Calculated properties

Compound; Symmetry; Functional; Result; expt.
TaCu2LiSe4; P-42m, #111; HSE06; calculated band gap 2.4 eV; -
Ni3SiH; Pm-3m, #221; r2SCAN; formation energy -0.3 eV/atom; -
Sr2Ba2As2Te; R-3m, #166; r2SCAN+rVV10; net magnetic moment 0.0 μB/atom; -
alpha-Fe2O3; R-3c, #167; r2SCAN+U fit to orders, Monte Carlo; Néel temperature by the fit to orders 784 K; Néel temperature = 948 K (hematite, natural)
Mg2Tb2Ca; I4/mmm, #139; PBE; "shear modulus 18 GPa; Young's modulus 45 GPa"; -
CoICl; Pna21, #33; r2SCAN+U; volume 34 Å³/atom; -
Ni4Li3O7; R3, #146; r2SCAN+U+rVV10; "density 5.20 g/cm³; energy above competing phases 23 meV/atom"; -
Mo3LiSe3; P-3, #147; r2SCAN; "density 5.95 g/cm³; energy above competing phases 36 meV/atom; cohesive energy 4.42 eV/atom"; -
He2FeSiF6; I4/mmm, #139; r2SCAN+U; net magnetic moment 0.0 μB/atom; -
TiBa2O4; Cmcm, #63; HSE06; calculated band gap 3.6 eV; -
MoPuH9; P-6m2, #187; r2SCAN; calculated band gap 0.6 eV; -
Mg3OsH6; Cm; HSE06; calculated band gap 2.1 eV; -
Pd4CuO5; Pm, #6; r2SCAN; net magnetic moment 0.0 μB/atom; -
Pa2MgO6; P42/mnm, #136; PBE; net magnetic moment 0.0 μB/atom; -
Sn2Gd3Si; Cmcm, #63; r2SCAN; net magnetic moment 0.0 μB/atom; -
LiV2HO2; P-3m1; r2SCAN; "density 5.00 g/cm³; energy above competing phases -26 meV/atom; cohesive energy 4.99 eV/atom; states at Fermi level 0.13 per eV per atom"; -
LiLaCu2O4; P42/mmc; r2SCAN; "largest atomic moment 0.55 μB; magnetisation 0.00 T; lead of parallel spins over the best other order -50 meV per magnetic atom"; -
double perovskite Ba2CdWO6; Fm-3m; HSE06; volume 15 Å³/atom; -
GaLiNa2As2; Cmce, #64; r2SCAN; calculated band gap 1.3 eV; -
BeF2; I-4, #82; PBE; volume 20 Å³/atom; BeF2 (P6222): volume = 12.43 Å³/atom (diffraction)
Ca3AsHCl2; P4/mmm, #123; DD-RSH-CAM with spin-orbit coupling; calculated excess of the least direct gap over the band gap by DD-RSH-CAM 0.00 eV; -
MnNi2F6; P42/mnm, #136; PBEsol; formation energy -1.8 eV/atom; -
CrAlTlF7; P-1, #2; r2SCAN+rVV10; "density 5.47 g/cm³; energy above competing phases 7 meV/atom; cohesive energy 4.83 eV/atom"; -
Zn2Li15Si3; R-3m, #166; PBE; net magnetic moment 0.0 μB/atom; -
CrTlBr3; C2/c, #15; a study of an altermagnet's splitting in HSE06 (with r2SCAN+rVV10's k-mesh correction); mean altermagnetic splitting in HSE06 0.074 eV; -
CaMnO3; Pnma; r2SCAN+U; "density 4.61 g/cm³; energy above competing phases 12 meV/atom"; -
Li4GeSe4; I-42m, #121; HSEsol; volume 23 Å³/atom; -
Hg3AsSe4I; P63mc; r2SCAN+D4; volume 32 Å³/atom; -
TaHfInO6; P-1, #2; PBE; volume 13 Å³/atom; -
Ra9Pr4W11O48; P-4; r2SCAN; formation energy -2.9 eV/atom; -
MnAs2O6; P-31m, #162; r2SCAN+U+rVV10; calculated least direct gap 2.69 eV; -
PtZr4Si4; C2/m, #12; r2SCAN; formation energy -1.0 eV/atom; -